First-principles data

According to HSE06, La2W3O12 in Pbcn, #60 has a volume per atom of 24.0 Å³/atom.

At the r2SCAN+rVV10 level, CuHg2GaTe4 in I-42m shows a volume per atom of 30.6 Å³/atom.

According to r2SCAN+rVV10, CdSnBiAs in R3m, #160 has a volume per atom of 33.0 Å³/atom.

According to r2SCAN, CoSc7W12O48 in P1, #1 has a volume per atom of 17.8 Å³/atom.

At the r2SCAN+rVV10 level, Ca2Mg(CO3)3 in P31c shows a volume per atom of 11.1 Å³/atom.

At the r2SCAN level, Li2ZnGeS4 in Pc shows a volume per atom of 20.1 Å³/atom. Measurements on it find a volume of 19.84 Å³/atom (296 K, diffraction).

At the r2SCAN level, BaGdO2 in R-3m, #166 shows a volume per atom of 17.4 Å³/atom.

According to r2SCAN, Sr3Al2O6 in R3, #146 has a volume per atom of 15.4 Å³/atom.

At the r2SCAN level, Hf2AlSi in Amm2, #38 shows a volume per atom of 17.9 Å³/atom.

According to r2SCAN+rVV10, Pd7MoSe16 in R-3, #148 has a volume per atom of 19.7 Å³/atom.

At the r2SCAN level, Fe5Ga3Ge2 in P4/mmm shows a volume per atom of 13.4 Å³/atom.

According to r2SCAN, Ti3NbAs2 in I4mm, #107 has a volume per atom of 16.1 Å³/atom.

At the r2SCAN level, Y8ReSi7O28 in P1, #1 shows a volume per atom of 13.1 Å³/atom.

According to r2SCANh, Ge2Te3 in P-3, #147 has a volume per atom of 40.4 Å³/atom.

At the HSE06 level, Mg2Si5N8 in Cc shows a volume per atom of 11.2 Å³/atom.

At the HSEsol level, Sc7NbMo12O48 in P1 shows a volume per atom of 18.0 Å³/atom.

At the vdW-DF3-opt2 level, AsSe2 in C2, #5 shows a volume per atom of 24.9 Å³/atom.

At the r2SCAN level, Bi3Sb in R3m shows a volume per atom of 35.6 Å³/atom.

At the PBEsol level, HfTi3 in P6_3/mmc, #194 shows a volume per atom of 18.0 Å³/atom.

At the r2SCAN level, LaRh2In2 in P4/nmm shows a volume per atom of 22.1 Å³/atom.

According to r2SCAN, Sm3Ni6Ga2 in Im-3m has a volume per atom of 16.2 Å³/atom. As measured, it has a volume of 16.45 Å³/atom (diffraction).

According to r2SCAN, AgBiS in Pnma, #62 has a volume per atom of 28.4 Å³/atom.

At the r2SCAN+U level, Mn16O31N in Fmm2, #42 shows a volume per atom of 9.3 Å³/atom.

At the r2SCAN+rVV10 level, Na2CdTe2 in Ibam, #72 shows a volume per atom of 30.7 Å³/atom.